Calculated properties

Q: What does PET-OMAD-S (machine-learned potential) give for rhombohedral V2MoSi5C8 (R3m)?
A: The volume per atom is 10.9 A^3/atom.

In the lab, unstrained BaBiO3 (C2/m) shows a volume of 16.51 Å³/atom (diffraction).
Q: What does r²SCAN give for monoclinic BaBiO3 (C2/m) (+1.5% uniaxial strain along [001])?
A: The volume per atom is 16.7 A^3/atom.

Q: What does vdW-DF2 give for tetragonal Na2AlBO4 (I-4)?
A: The volume per atom is 10.9 A^3/atom.

Measurements on C4H5F3O3 (P-1) at ambient pressure find a volume of 9.98 Å³/atom (100 K, diffraction).
Q: What does rVV10 give for C4H5F3O3 (P-1) (at 3 GPa)?
A: The volume per atom is 8.4 A^3/atom.

Q: What does TM give for KGaTe2 (I-42d)?
A: The volume per atom is 34.3 A^3/atom.

Q: What does optB86b-vdW give for cubic Pt7Pd (Fm-3m) (under an applied pressure of 6 GPa)?
A: The volume per atom is 15.0 A^3/atom.

Q: What does r²SCAN give for Mg3La3RuPd2 (P-62m)?
A: The volume per atom is 23.6 A^3/atom.

Q: What does HSE06+D3 give for rhombohedral YbOCl (ytterbium oxide chloride) (R-3m) (uniaxial [11-20] strain of -3%)?
A: The volume per atom is 18.0 A^3/atom.

Q: What does PET-OMat-S (machine-learned potential) give for rhombohedral NaYCl2Br2 (R3m)?
A: The volume per atom is 28.7 A^3/atom.

Task: estimate the SevenNet-l3i5 (machine-learned potential) result for orthorhombic TiCo3Al5 (Imm2) (remark: doubtful: it relaxed to a cell whose proportions differ from the given one's by over 8%).
Answer: volume per atom 15.1 A^3/atom

Task: estimate the SevenNet-l3i5 (machine-learned potential) result for Cd4ZnSeTe4 (R3m).
Answer: volume per atom 33.7 A^3/atom

Q: What does PET-OMat-S (machine-learned potential) give for trigonal Hf6PtSn (P-3) (biaxial ε∥ = +4.5%, (0001) plane)?
A: The volume per atom is 21.8 A^3/atom.

Q: What does rVV10 give for IrSeBr (Pmmn) (at 1 GPa)?
A: The volume per atom is 23.4 A^3/atom.

Task: estimate the PET-OMat-S (machine-learned potential) result for orthorhombic Sr2PdGa3 (Fmmm).
Answer: volume per atom 26.3 A^3/atom

Q: What does r²SCAN give for rhombohedral MgInAsSe (R3m)?
A: The volume per atom is 27.7 A^3/atom.

Task: estimate the r²SCAN result for K4Zn4As2BiSb (I4mm).
Answer: volume per atom 27.0 A^3/atom

Task: estimate the SevenNet-0 (machine-learned potential) result for cubic Hg4Se3S (P-43m).
Answer: volume per atom 29.9 A^3/atom

Task: estimate the r²SCAN result for orthorhombic GaAlBi2 (Pmm2).
Answer: volume per atom 32.2 A^3/atom

Task: estimate the r²SCAN result for monoclinic MgBi2O6 (C2/m).
Answer: volume per atom 13.7 A^3/atom

Q: What does PET-OMat-S (machine-learned potential) give for tetragonal LaFeCN (P4/nmm) (under an applied pressure of 5 GPa)?
A: The volume per atom is 11.9 A^3/atom.

Q: What does rVV10 give for monoclinic C10H24P2O4 (C2/m) (uniaxial [001] strain of +2%)?
A: The volume per atom is 9.3 A^3/atom.

Experiment gives C15H15N3O2 (P-1) at ambient pressure a volume of 9.46 Å³/atom (120 K, diffraction).
Q: What does vdW-DF2 give for triclinic C15H15N3O2 (P-1) (under an applied pressure of 1 GPa)?
A: The volume per atom is 8.9 A^3/atom.

Task: estimate the r²SCAN result for CdSnZnSe3 (P3m1).
Answer: volume per atom 22.8 A^3/atom

As measured, PdCu (Pm-3m) at ambient pressure has a volume of 13.34 Å³/atom (diffraction).
Task: estimate the LDA result for PdCu (R-3m) (at 6 GPa).
Answer: volume per atom 12.3 A^3/atom